{"formula": "triclinic MgCr₂F₁₂", "sg": "P1̄", "xc": "r2SCAN+U+rVV10", "remark": "the magnetic order is undecided", "magnetization M [μB/atom]": 0.13}
{"formula": "orthorhombic Sr₂CuGeSi₂", "sg": "Fmmm", "xc": "DFT (PBEsol)", "B0 [GPa]": 64}
{"formula": "ilmenite-type ZnTiO₃", "xc": "r2SCAN meta-GGA", "remark": "without LO-TO splitting", "highest optical phonon frequency at Γ [1/cm]": 705}
{"formula": "ilmenite CdTiO3", "sg": "R-3", "case": "(01-12) surface, against: CdTe", "xc": "HSE06, as a correction to r2SCAN+rVV10", "IP (HSE06) [eV]": 7.32, "depth of the HSE06 conduction band minimum below the vacuum level [eV]": 2.68}
{"formula": "orthorhombic HoBiSe₃", "sg": "Pnma", "xc": "HSE06 hybrid DFT", "remark": "4f levels left out", "theoretical bandgap [eV]": 1.63}
{"formula": "rhombohedral CuNi₃O₆", "sg": "R3", "xc": "r2SCAN meta-GGA", "ΔEf [eV atom⁻¹]": -0.96}
{"formula": "monoclinic KLaSiS₄", "sg": "P2₁", "xc": "r2SCAN meta-GGA", "B0 [GPa]": 22}
{"formula": "monoclinic Dy₂O₃", "case": "interstitial K (Kᵢ)", "xc": "r2SCAN meta-GGA", "remark": "4f moments left out", "volume change on inserting one K atom [Å3]": 15.7, "total magnetic moment of the cell with one extra K atom relative to the pristine cell [Bohr magnetons]": 0.00}
{"formula": "monoclinic Tl₃AgTe₂", "sg": "P2₁/c", "experimental value": "formation enthalpy -149 kJ/mol (at 298 K, by electromotive force measurements)", "xc": "r2SCAN+rVV10", "ΔEf [eV atom⁻¹]": -0.29}
{"formula": "orthorhombic CaGeVO₄", "sg": "Pnma", "xc": "r2SCAN+U", "ΔEf [eV atom⁻¹]": -2.50}
{"formula": "orthorhombic TaCoB", "sg": "Pmmn", "xc": "r2SCAN+rVV10", "magnetization M [μB/atom]": 0.00}
{"formula": "Ca5Pb2MgBr16", "sg": "Cm", "xc": "HSEsol", "magnetization M [μB/atom]": 0.00}